PBEsol predicts that MgSiO3 post-perovskite (remark: without LO-TO splitting) has a highest zone-center phonon of 806 cm⁻¹. When MgSiO3 (R-3) is measured, the highest zone-centre phonon is 802 cm⁻¹ (powder, 293 K, Raman spectroscopy). PET-OMat-S (machine-learned potential) predicts that CoZr5 in #123 has a formation energy of -0.08 eV per atom. PBEsol predicts that Na2MgSnSe4 in I-4 (remark: without LO-TO splitting) has a highest zone-center phonon of 300 cm⁻¹. r2SCAN+SOC gives Nb3WC3 in #160 a formation energy of -0.50 eV per atom. r2SCAN+SOC predicts that BiRb2SbO4 in #5 (+1.5% uniaxial strain parallel to [100]) has a volume of 21.2 Å³ per atom. r2SCAN predicts that MgCa2BaSi2O8 in #147 has a formation energy of -3.27 eV per atom. PET-OMat-S (machine-learned potential) gives Zn2CoY3 in #123 (remark: without LO-TO splitting) a highest zone-center phonon of 175 cm⁻¹. SCAN gives Mg3BeTe3S in #8 (remark: doubtful: it includes the strain energy of another functional's geometry) a formation energy of -0.97 eV per atom. r2SCAN gives Nb2TaN3 in #8 a calculated band gap of 0.00 eV. PBEsol gives AuCu3Zn4 in P4/mmm a density of states within about 0.2 eV of the Fermi level of 0.251 states/eV per atom. r2SCAN predicts that RuLa in #194 has a formation energy of -0.26 eV per atom. r2SCAN predicts that HfMnBr6 in #148 has a lowest optical phonon at the zone centre (negative if imaginary) of 59.55 cm⁻¹. PBEsol predicts that Cd2Zn2S3Te in P3m1 has a bulk modulus of 58 GPa. GFN1-xTB (tight binding) predicts that 3R-NbS2 in R3m (+3% shear strain between [11-20] and [0001]) (remark: doubtful: it relaxed to a cell whose proportions differ from the given one's by over 8%) has a density of states within about 0.2 eV of the Fermi level of 1.404 states/eV per atom, a mean Fermi velocity of 1.180 10⁵ m/s, an energy relative to the unstrained cell of -0.760 meV/atom and a shear stress of -0.436 GPa. rVV10 gives Si3CSn2 in #44 (under biaxial strain of +1.5% in the (100) plane, other dimensions fixed) a density of states within about 0.2 eV of the Fermi level of 0.168 states/eV per atom. MACE-MPA-0+D3(BJ) (machine-learned potential) predicts that GaAlY2O4S2 in #107 has a volume of 14.9 Å³ per atom.